Calculated properties

We ran PET-OMat-S (machine-learned potential) on NiSb (Fm-3m) and found that its formation energy is 0.01 eV/atom. When NiSb (γ, P63/mmc) is measured, the formation enthalpy is -0.343 eV/atom.
We ran rSCAN on 39R-SiC (R3m) (remark: doubtful: it includes the strain energy of another functional's geometry) and found that its formation energy is -0.36 eV/atom. Experiment gives SiC (phase not stated) a formation enthalpy of -65.3 kJ/mol, or -0.338 eV/atom (298 K).
We ran LDA on Bi2SeTe2 (C2/m) and found that its formation energy is -0.15 eV/atom. Experimentally, Bi2SeTe2 (R-3m) has a formation enthalpy of -112 kJ/mol, or -0.232 eV/atom.
We ran PET-OMat-S (machine-learned potential) on NiCuAl6 (P-6m2) and found that its formation energy is -0.13 eV/atom.
We ran LAK on Ti2Nb2VN5 (I4mm) (remark: doubtful: it includes the strain energy of another functional's geometry) and found that its formation energy is -1.34 eV/atom.
When AgAuSn8 (C222) is calculated with PBEsol, the formation energy is -0.07 eV/atom.
When Pb2GeSn (P3m1) is calculated with PBE, the formation energy is 0.25 eV/atom.
We ran SevenNet-l3i5+D3(BJ) (machine-learned potential) on rutile (TiO2) and found that its formation energy is -3.05 eV/atom. In the lab, it shows a formation enthalpy of -912 kJ/mol (rutile, 298 K).
We ran PET-OMat-S+D3(BJ) (machine-learned potential) on Ga3PAs2 (P63mc) and found that its formation energy is -0.31 eV/atom.
We ran SevenNet-0 (machine-learned potential) on Ba2SrTi3O9 (P4mm) and found that its formation energy is -3.15 eV/atom.
We ran PBE+D3(BJ) on ReSTe (R3m) and found that its formation energy is -0.10 eV/atom.
When In3AsSb2 (Cm) (P1 ordering, 50% unlike pairs) is calculated with LDA (remark: doubtful: it includes the strain energy of another functional's geometry), the formation energy is -0.08 eV/atom.
When Sc4Te3 (R-3m) is calculated with PET-OMat-S (machine-learned potential), the formation energy is -0.89 eV/atom.
We ran r2SCAN+D3(BJ) on GeSSe (P3m1) (remark: doubtful: it includes the strain energy of another functional's geometry) and found that its formation energy is -0.25 eV/atom.
We ran MS2 on TiNbSi4 (Amm2) (remark: doubtful: it includes the strain energy of another functional's geometry) and found that its formation energy is -0.35 eV/atom.
We ran PBE on NiAs-type CrSb (Pnma symmetry before optimization) and found that its formation energy is 0.10 eV/atom. As measured, it has a formation enthalpy of -5.999 kJ/mol (powder, 298 K, high-temperature direct synthesis calorimetry).
We ran r2SCAN on AuMnS2 (R-3m) (remark: doubtful: it includes the strain energy of another functional's geometry) and found that its formation energy is -0.51 eV/atom.
When Ge2SnSiO8 (Pmmm) is calculated with PBEsol, the formation energy is -1.92 eV/atom.
When LaY2N3 (P-3m1) is calculated with MS2 (remark: doubtful: it includes the strain energy of another functional's geometry), the formation energy is -1.67 eV/atom.
When WMoS6 (P4/mmm) is calculated with revPBE, the formation energy is 0.05 eV/atom.
We ran PBE on CoHfO3 (R-3) and found that its formation energy is -2.20 eV/atom.
When Mg3Zn5O8 (Pm) (Pm order with 46% unlike pairs) is calculated with SevenNet-l3i5 (machine-learned potential), the formation energy is -1.89 eV/atom.
We ran PET-OMat-S (machine-learned potential) on B2AsSb (R3m) and found that its formation energy is 0.26 eV/atom.
We ran PBE on GeSi2N4 (P21/m) (remark: doubtful: it includes the strain energy of another functional's geometry) and found that its formation energy is -0.75 eV/atom.